ZnS (P63mc), uniaxially strained by +1.2% along [11-20] / PET-OMAD-S (machine-learned potential) / energy relative to the unstrained cell: 0.784 meV/atom / uniaxial stress, positive in tension: 1.089 GPa
Ni5Mn (P-62m), -2.25% biaxial strain parallel to (0001), zero out-of-plane strain / PBEsol / magnetic moment: 0.88 μB per atom
PtZrGe (Pnma) / AM05 / theoretical band gap: 0.00 eV
ordered Ta0.5Nb0.5Mo (Pmmm), under biaxial strain of -1% in the (010) plane / MACE-MPA-0 (machine-learned potential) / lowest optical phonon at the zone centre (negative if imaginary): 147.4 cm⁻¹
PbS (Cmcm) / r2SCAN+rVV10 / volume: 25.9 Å³ per atom; vs lab value: PbS (Fm-3m): volume 25.86 Å³/atom (120 K, diffraction)
Hf2GaC (R3m) / r2SCAN+SOC / density of states within about 0.2 eV of the Fermi level: 0.243 states/eV per atom / mean Fermi velocity: 6.382 10⁵ m/s
CdPb4S4Se (R3m), +1.5% uniaxial strain along [11-20] / SevenNet-0 (machine-learned potential) / volume: 26.4 Å³ per atom
CoLaSi (P4/nmm) / PBEsol / volume: 19.1 Å³ per atom
Mn2SmGe2 (I4/mmm) / PBEsol / density of states within about 0.2 eV of the Fermi level: 2.196 states/eV per atom / spin polarisation near the Fermi level: 61.35 % / largest spin moment on one atom: 5.439 μB
HgN6 (P21/c) / HSE06+D3(BJ) / theoretical smallest direct gap: 3.710 eV
AgCu2Au (I-4m2) / PET-MAD-S 1.6 (machine-learned potential) / elastic constant C44: 47.86 GPa / Poisson's ratio (Hill average): 0.387
CdCuAgSiTe4 (I-4), under biaxial strain of +1.6% in the (001) plane / HSE06 / theoretical smallest direct gap: 1.067 eV / energy relative to the unstrained cell: 2.602 meV/atom / mean in-plane stress, positive in tension: 0.837 GPa